* TiZrSr2O6 [P4/mcc], +3% equibiaxial strain in (001), other strain components zero: PBEsol effective mass of electrons 0.77 m_e
* NiAs-type chromium(II) telluride, uniaxial strain ∥ [11-20]: +1%: MACE-MPA-0 (machine-learned potential) cell volume per atom 23.4 Å3/atom [lab value: unstrained CrTe (P63/mmc): volume = 21.31 Å³/atom (diffraction)]
* AlH3 [R-3c], at 3 GPa: GW (G0W0@PBE) computed lowest direct bandgap 4.888 eV [lab value: AlH3 (R-3c) at ambient pressure: optical gap = 3.72 eV (powder, UV-vis diffuse reflectance absorption edge)]
* PbCdSSe [P3m1], -0.5% uniaxial strain along [11-20]: PET-MAD-S 1.6 (machine-learned potential) E_strain 0.106 meV per atom, longitudinal stress in uniaxial tension (+) or compression (−) -0.280 GPa
* Zn2MgO3 [P63mc], (10-10) in-plane biaxial strain of +2%: CHGNet 0.3.0 (machine-learned potential) E_strain 4.425 meV per atom, average in-plane normal stress (+ tensile, − compressive) 2.925 GPa
* Re3SnS4Se4 [Pmm2]: r²SCAN+rVV10 (remark: doubtful: it includes the strain energy of another functional's geometry) E_f -0.27 eV atom⁻¹
* Ti3WO8 [C2/m], (001) in-plane biaxial strain of +1%: PET-OMat-S (machine-learned potential) E_strain 1.914 meV per atom, average in-plane normal stress (+ tensile, − compressive) 2.780 GPa
* AlGaIn4P6 [P3m1]: PBEsol computed lowest direct bandgap 0.645 eV